Computed values

DFT-PBEsol gives tetragonal LaNb₂O₈Y in #82 a calculated Eg (direct) of 4.018 eV.

r2SCAN0 predicts that rhombohedral LuOPZn in #166 has a calculated Eg (direct) of 2.648 eV.

DD-RSH-CAM gives monoclinic BaRb₂Sn₂Te₄ in #12 (at the lattice parameters of Cs₂BaSn₂Te₄) a calculated Eg (direct) of 1.383 eV.

DFT (LDA) predicts that rhombohedral Al₂Cd₃Te₆ in #146 (at the lattice parameters of Zn₃Al₂Te₆) has a calculated Eg (direct) of 1.358 eV.

HSE03 predicts that orthorhombic AlInPSb in #25 has a calculated Eg (direct) of 0.711 eV.

rSCAN gives GaAl3N4 in P-4m2 (-3.6% biaxial strain in the (001) plane, other dimensions held) a calculated Eg (direct) of 4.072 eV. In experiments on Al0.75Ga0.25N (alloy, wurtzite, P63mc), the band gap is 5.25 eV (film, 300 K, deep-UV photoluminescence).

DFT-HSE06 predicts that Ca3N2 in P-3m1 (+2.4% biaxial strain in the (10-10) plane, other dimensions held) has a calculated Eg (direct) of 2.549 eV, a strain energy Es of 8.955 meV/atom and a mean in-plane normal stress in the tension-positive convention of 3.280 GPa. Experiment gives unstrained Ca3N2 (α, anti-bixbyite, Ia-3) a band gap of 1.55 eV.

DFT-HSE06 predicts that Ca3Cu2Zn2P4 in P-3m1 (-4.5% uniaxial strain along [0001], other dimensions held) has a calculated Eg (direct) of 1.002 eV.

B3PW91 gives monoclinic HfS₃SeZr in #8 a calculated Eg (direct) of 1.959 eV.

rev-vdW-DF2 predicts that trigonal OTl₂ in #164 has a calculated Eg (direct) of 0.545 eV.

PBE0 predicts that cubic HfPtSi in #216 has a calculated Eg (direct) of 3.682 eV.

DFT-PBEsol gives pyrite-type O₂Si (at p = 3 GPa) a calculated Eg (direct) of 4.525 eV. In experiments on O2Si (P42/mnm) at ambient pressure, the optical gap is 8.75 eV (single crystal, 290 K, optical absorption threshold).